{"compound": "AsAl₂CNO", "space_group": "No. 166", "method": "HSE06", "calculated bandgap [eV]": 0.00}
{"compound": "Al₂In₄Sb₃As₃", "space_group": "No. 115", "method": "M08-HX", "calculated bandgap [eV]": 2.74}
{"compound": "Ti₄ZrO₁₀", "space_group": "No. 164", "method": "HSE06+D3(BJ)", "calculated bandgap [eV]": 3.95, "experiment": "Ti0.8Zr0.2O2 (I41/amd): band gap = 3.29 eV (nanostructure, UV/vis spectroscopy)"}
{"compound": "hexaiodobenzene (C₆I₆)", "method": "HSE06+D3", "calculated bandgap [eV]": 2.13}
{"compound": "Re₂Mo₂S₃Te₅", "space_group": "No. 156", "method": "HSE06", "calculated bandgap [eV]": 0.00}
{"compound": "VTi₃O₈", "space_group": "No. 71", "system": "+0.75% biaxial strain in the (100) plane", "method": "HSE06", "calculated bandgap [eV]": 2.29}
{"compound": "YLuAl2O6", "space_group": "P-3m1", "method": "DD-r2SCANH", "calculated bandgap [eV]": 6.54}
{"compound": "Zr₄Pt₄CN", "space_group": "No. 12", "method": "optPBE-vdW", "calculated bandgap [eV]": 0.00}
{"compound": "Zn₄YBa₃", "space_group": "No. 123", "method": "mBEEF", "calculated bandgap [eV]": 0.00}
{"compound": "SnPb₃S₃Se", "space_group": "No. 160", "method": "optB88-vdW", "calculated bandgap [eV]": 0.28}
{"compound": "Cd2SnS3", "space_group": "Immm", "method": "PBEsol", "calculated bandgap [eV]": 0.00}
{"compound": "Mn₂BaGe₂", "space_group": "No. 139", "system": "-1% biaxial strain in the (001) plane", "method": "PBEsol", "calculated bandgap [eV]": 0.00}
{"compound": "B-Ta2O5", "space_group": "C2/c", "system": "-3% uniaxial strain along [100]", "method": "HSE06", "calculated bandgap [eV]": 4.87, "experiment": "unstrained Ta2O5 (phase not stated): band gap = 3.85 eV (crystalline)"}
{"compound": "Zn₃Pb₂SeTe₄", "space_group": "No. 107", "method": "HSE06", "calculated bandgap [eV]": 0.00}
{"compound": "SnS₃", "space_group": "No. 11", "system": "at 1.5 GPa", "method": "HSE06", "calculated bandgap [eV]": 0.56}
{"compound": "Pb₄MgSSe₄", "space_group": "No. 87", "system": "at 6 GPa", "method": "HSE06", "calculated bandgap [eV]": 1.05}